DFT results

Formula & Space group & Functional & Remark & Result & measured \\
\hline
Bi(TeO$_3$)I & No. 14 & HSE & - & calculated E$_g$ (direct) 3.37 eV & - \\
CaFe2O4-type BaDy$_2$O$_4$ & - & r²SCAN0 & 4f levels left out & calculated E$_g$ (direct) 5.85 eV & - \\
vysotskite (PdS) & No. 84 & HSE & - & calculated E$_g$ (direct) 1.06 eV & band gap 1.6 eV (approximate, n-type) \\
Sc$_2$Ge$_2$O$_7$ & No. 2 & HSE & - & calculated E$_g$ (direct) 5.41 eV; calculated band gap with SOC 5.30 eV & - \\
CuBC4N4 & P-43m & HSE & - & calculated E$_g$ (direct) 4.94 eV & - \\
GeSb$_2$Se$_4$ & No. 160 & vdW-DF-cx & - & calculated E$_g$ (direct) 0.27 eV & - \\
BaAl$_4$O$_7$ & No. 15 & HSE & - & calculated E$_g$ (direct) 5.43 eV; mass density 3.58 g cm⁻³; energy relative to competing phases 0 meV atom⁻¹ & - \\
K2Te & Fm-3m & HSE & - & calculated E$_g$ (direct) 2.96 eV; calculated band gap with SOC 2.70 eV; mass density 2.48 g cm⁻³; energy relative to competing phases -181 meV atom⁻¹ & density 2.51 g/cm³ (fluorite, X-ray) \\
TiGeTe$_4$ & No. 36 & HSE06+D3 & - & calculated E$_g$ (direct) 0.70 eV; mass density 6.82 g cm⁻³; energy relative to competing phases -8 meV atom⁻¹ & - \\
schafarzikite-type ZnSb$_2$O$_4$ & - & HSE & - & calculated E$_g$ (direct) 3.66 eV; calculated band gap with SOC 3.62 eV & - \\
Ti$_2$Sn$_3$O$_{10}$ & No. 35 & HSE & - & calculated E$_g$ (direct) 3.61 eV & - \\
Sr$_2$InTaO$_6$ & No. 14 & HSE & - & calculated E$_g$ (direct) 6.01 eV & band gap 3.84 eV (powder, diffuse reflectance) \\
CdZn$_2$Te$_3$ & No. 9 & HSEsol & - & calculated E$_g$ (direct) 1.94 eV; calculated band gap with SOC 1.63 eV; mass density 5.81 g cm⁻³; energy relative to competing phases 5 meV atom⁻¹ & - \\
PbTiO3 & R-3 & HSE06+D3 & - & calculated E$_g$ (direct) 3.54 eV; mass density 6.83 g cm⁻³; energy relative to competing phases 43 meV atom⁻¹ & PbTiO3 (P4mm): density 7.78 g/cm³ (ceramic) \\
Y$_3$ZrO$_6$ & No. 148 & HSE & - & calculated E$_g$ (direct) 1.06 eV & - \\
Ca2PF & R-3m & HSE & - & calculated E$_g$ (direct) 1.96 eV & - \\
MgZrNb$_2$O$_8$ & No. 3 & HSE & - & calculated E$_g$ (direct) 4.87 eV; calculated band gap with SOC 4.87 eV & - \\
rock salt SrO & - & HSE & - & calculated E$_g$ (direct) 4.88 eV; calculated band gap with SOC 4.77 eV; mass density 5.03 g cm⁻³; energy relative to competing phases -777 meV atom⁻¹ & smallest direct gap 5.79 eV (NaCl structure, 2 K, at X), band gap 5.7 eV, density 5.009 g/cm³ (rock salt, polycrystal) \\
PbIn$_2$S$_4$ & No. 62 & HSE & - & calculated E$_g$ (direct) 2.46 eV & - \\
baddeleyite-type NbON & P21/c & HSE & - & calculated E$_g$ (direct) 2.94 eV; mass density 6.45 g cm⁻³; energy relative to competing phases -24 meV atom⁻¹ & NbON (P21/c): optical gap 2.1 eV (at an unstated temperature, on a film) \\
scheelite-type ZrGeO$_4$ & - & HSE & - & calculated E$_g$ (direct) 5.98 eV; mass density 6.07 g cm⁻³; energy relative to competing phases -15 meV atom⁻¹ & - \\
Mg$_2$SnGeN$_4$ & No. 121 & HSE & - & calculated E$_g$ (direct) 2.56 eV & - \\
rhodochrosite (MnCO3) & R-3c & HSE & - & calculated E$_g$ (direct) 5.52 eV & - \\
Ag$_2$HgGeTe$_4$ & No. 121 & HSE & - & calculated E$_g$ (direct) 0.23 eV & - \\
ordered Ga$_{0.75}$Al$_{0.25}$N & No. 31 & HSE & - & calculated E$_g$ (direct) 3.82 eV; calculated band gap with SOC 3.81 eV & Ga0.75Al0.25N (alloy, P63mc): band gap 3.95 eV (film, 106 nm, 300 K, spectroscopic ellipsometry) \\
BeGeAsP & No. 9 & r²SCAN & - & calculated E$_g$ (direct) 1.39 eV & - \\
Ge$_4$SiTe$_6$ & No. 9 & HSE & - & calculated E$_g$ (direct) 1.07 eV & - \\
Li8GeO6 & P63cm & HSE & - & calculated E$_g$ (direct) 5.50 eV & - \\
AgZn2AlSe4 & I-42m & HSE & - & calculated E$_g$ (direct) 2.26 eV & - \\
Zn$_2$SiTe$_4$ & No. 121 & HSE & - & calculated E$_g$ (direct) 2.30 eV; calculated band gap with SOC 1.67 eV & - \\
Gd$_2$ZrO$_5$ & No. 15 & HSE & - & calculated E$_g$ (direct) 4.72 eV; calculated band gap with SOC 4.71 eV & - \\
AlTi$_2$O$_5$ & No. 63 & r²SCANh & - & calculated E$_g$ (direct) 1.08 eV; mass density 3.91 g cm⁻³; energy relative to competing phases 34 meV atom⁻¹ & - \\